DFT results

MnCrO(AsO4) [C2/c]
functional: r²SCAN
highest magnetic moment on any atom: 4.16 Bohr magnetons
magnetization: 0.25 T
energetic preference for ferromagnetism over the lowest-lying alternative ordering: -79 meV per magnetic atom

Mn2BiSb [P63/mmc]
functional: r²SCAN
highest magnetic moment on any atom: 4.17 Bohr magnetons
magnetization: 1.00 T
magnitude of the spin polarisation P at the Fermi energy: 73 %
energetic preference for ferromagnetism over the lowest-lying alternative ordering: 75.6 meV per magnetic atom

Fe₂Ge₂Na [I4/mmm, no. 139]
functional: GGA-PBE
highest magnetic moment on any atom: 1.75 Bohr magnetons
magnetization: 0.46 T
magnitude of the spin polarisation P at the Fermi energy: 37 %
energetic preference for ferromagnetism over the lowest-lying alternative ordering: 23 meV per magnetic atom

MgMnAlO4 [Imma]
functional: r2SCAN+U
highest magnetic moment on any atom: 3.36 Bohr magnetons
magnetization: 0.00 T
energetic preference for ferromagnetism over the lowest-lying alternative ordering: -40 meV per magnetic atom

CrO₄W [Cmmm, no. 65]
functional: r2SCAN+U
highest magnetic moment on any atom: 2.47 Bohr magnetons
magnetization: 0.73 T
energetic preference for ferromagnetism over the lowest-lying alternative ordering: 12 meV per magnetic atom

CoFe₃O₈Sc₂ [Imm2, no. 44]
functional: r2SCAN+U
highest magnetic moment on any atom: 3.98 Bohr magnetons
magnetization: 0.22 T
energetic preference for ferromagnetism over the lowest-lying alternative ordering: -75 meV per magnetic atom

CuSe₂V [I-42d, no. 122]
functional: r2SCAN+rVV10
highest magnetic moment on any atom: 1.88 Bohr magnetons
magnetization: 0.27 T
energetic preference for ferromagnetism over the lowest-lying alternative ordering: 38 meV per magnetic atom

FeV2O5 [P1]
functional: r2SCAN+U
remark: the magnetic order is undecided
highest magnetic moment on any atom: 3.82 Bohr magnetons
magnetization: 0.29 T
energetic preference for ferromagnetism over the lowest-lying alternative ordering: -30.8 meV per magnetic atom

NaMnO2 [Pmmn]
functional: GGA-PBE
highest magnetic moment on any atom: 3.05 Bohr magnetons
magnetization: 0.00 T
energetic preference for ferromagnetism over the lowest-lying alternative ordering: -151 meV per magnetic atom
experiment: NaMnO2 (C2/m): ordered moment = 2.92 μB (for Mn)

Cr₂O₄P₂Th₃ [I4/mmm, no. 139]
functional: r²SCAN
highest magnetic moment on any atom: 3.12 Bohr magnetons
magnetization: 0.00 T
magnitude of the spin polarisation P at the Fermi energy: 0.0 %
energetic preference for ferromagnetism over the lowest-lying alternative ordering: -412 meV per magnetic atom

Na2UF6 [P-3]
functional: r2SCAN+U
remark: the magnetic order is undecided
highest magnetic moment on any atom: 1.68 Bohr magnetons
magnetization: 0.00 T
energetic preference for ferromagnetism over the lowest-lying alternative ordering: 0.0 meV per magnetic atom

Na2MgGaF6 [R-3]
functional: r2SCAN+U
highest magnetic moment on any atom: 0.26 Bohr magnetons
magnetization: 0.00 T
energetic preference for ferromagnetism over the lowest-lying alternative ordering: -36 meV per magnetic atom

Cs₂GaGdO₄ [I-4, no. 82]
functional: r²SCAN
remark: the magnetic order is undecided
highest magnetic moment on any atom: 6.80 Bohr magnetons
magnetization: 0.48 T
energetic preference for ferromagnetism over the lowest-lying alternative ordering: 0.0 meV per magnetic atom

BiCuO₃ [R3c, no. 161]
functional: r²SCAN
highest magnetic moment on any atom: 0.75 Bohr magnetons
magnetization: 0.00 T
energetic preference for ferromagnetism over the lowest-lying alternative ordering: -116 meV per magnetic atom

As₂FeGaRb [I-4m2, no. 119]
functional: r²SCAN
highest magnetic moment on any atom: 3.01 Bohr magnetons
magnetization: 0.00 T
magnitude of the spin polarisation P at the Fermi energy: 0.0 %
energetic preference for ferromagnetism over the lowest-lying alternative ordering: -123 meV per magnetic atom

Cs2CuHgO3 [Imma]
functional: r²SCAN
highest magnetic moment on any atom: 0.06 Bohr magnetons
magnetization: 0.01 T
magnitude of the spin polarisation P at the Fermi energy: 3 %

Co₅Fe₂Ti [P4/mmm, no. 123]
functional: r²SCAN
highest magnetic moment on any atom: 3.06 Bohr magnetons
magnetization: 1.74 T
magnitude of the spin polarisation P at the Fermi energy: 59 %
energetic preference for ferromagnetism over the lowest-lying alternative ordering: 162 meV per magnetic atom

AgF₇V [P2₁, no. 4]
functional: r2SCAN+U
highest magnetic moment on any atom: 0.57 Bohr magnetons
magnetization: 0.09 T

CrS₂ [Pnnm, no. 58]
functional: GGA-PBE
highest magnetic moment on any atom: 2.15 Bohr magnetons
magnetization: 0.48 T
magnitude of the spin polarisation P at the Fermi energy: 100 %
energetic preference for ferromagnetism over the lowest-lying alternative ordering: 70.9 meV per magnetic atom

CuNiO₂ [R-3m, no. 166]
functional: r²SCAN
highest magnetic moment on any atom: 1.08 Bohr magnetons
magnetization: 0.28 T
magnitude of the spin polarisation P at the Fermi energy: 100 %
energetic preference for ferromagnetism over the lowest-lying alternative ordering: 26 meV per magnetic atom

Mn6Co6BP5 [Pm]
functional: r²SCAN
highest magnetic moment on any atom: 3.29 Bohr magnetons
magnetization: 1.20 T
magnitude of the spin polarisation P at the Fermi energy: 50 %
energetic preference for ferromagnetism over the lowest-lying alternative ordering: 31 meV per magnetic atom

HO₂V [Pmn2₁, no. 31]
functional: r²SCAN
highest magnetic moment on any atom: 1.54 Bohr magnetons
magnetization: 0.71 T
magnitude of the spin polarisation P at the Fermi energy: 100 %
energetic preference for ferromagnetism over the lowest-lying alternative ordering: 18 meV per magnetic atom

KLaO₄Tc [P4/nmm, no. 129]
functional: r²SCAN
highest magnetic moment on any atom: 1.28 Bohr magnetons
magnetization: 0.00 T
energetic preference for ferromagnetism over the lowest-lying alternative ordering: -41 meV per magnetic atom

La2ScO4 [Cmce]
functional: GGA-PBE
highest magnetic moment on any atom: 0.06 Bohr magnetons
magnetization: 0.05 T
magnitude of the spin polarisation P at the Fermi energy: 13 %
energetic preference for ferromagnetism over the lowest-lying alternative ordering: 4 meV per magnetic atom